Calculated properties

With PBEsol, we obtain for InBSb2 (space group P3m1, #156) a computed E_g of 0.0 eV.

With PBEsol, we obtain for Fe3Pt2Ni (space group C2/m, #12) (at 9 GPa) a net magnetization of 1.6 μ_B/atom.

With MACE-MPA-0 (machine-learned potential), we obtain for MgCd4O5 (space group I4/m, #87) a bulk elastic modulus of 125 GPa.

Calculations on antiperovskite Ni3GaC with RPA@r2SCAN yield a ΔH_f of 0.0 eV per atom.

Calculations on Ir2Rh3Ag (space group P3m1, #156) with PBEsol+SOC yield a D(E) averaged from about 0.2 eV below to about 0.2 eV above E_F of 1.216 states/eV per atom.

With PBEsol, we obtain for ZrSi (space group Cmmm, #65) a volume of 17 Å3/atom. When ZrSi (Cmcm) is measured, the volume is 17.49 Å³/atom (diffraction).

Calculations on HfZr3P4 (space group P-3m1, #164) with vdW-DF-cx yield a D(E) averaged from about 0.4 eV below to about 0.4 eV above E_F of 0.304 states/eV per atom.

Calculations on MgCd3Se4 (space group R3m, #160) with r²SCAN yield a volume of 28 Å3/atom.

Calculations on Ti2Nb3CrN6 (space group P3m1, #156) with OFR2 (remark: doubtful: it includes the strain energy of another functional's geometry) yield a ΔH_f of -1.4 eV per atom.

With revTPSS, we obtain for ZrV3N4 (space group Cmmm, #65) (remark: doubtful) a net magnetization of 0.2 μ_B/atom.

Calculations on Y3InAlN5 (space group R3m, #160) with PET-OMat-S (machine-learned potential) yield a lowest zone-center optical phonon frequency (negative if imaginary) of 69.63 cm-1.

With r²SCAN, we obtain for CaMgIn2Al (space group I-4m2) a D(E) averaged from about 0.2 eV below to about 0.2 eV above E_F of 0.215 states/eV per atom.

With rVV10, we obtain for ZnCoTe2 (space group P-4m2, #115) a volume of 26 Å3/atom.

Calculations on ScMnGe (space group Pnma, #62) with optPBE-vdW (remark: not the ground state) yield a ΔH_f of -0.5 eV per atom.

Calculations on Bi2CN2O2 (space group P-3m1) (-1.2% biaxial strain in the (10-10) plane) with HSE06 yield a computed E_g of 2.9 eV.

Calculations on A15 Nb3Ge (-1.5% biaxial strain in the (111) plane, other dimensions held) with HSE06 yield a computed E_g of 0.0 eV. Measurements on unstrained Nb3Ge (Pm-3n) find a band gap of 0 eV (a metal, no gap).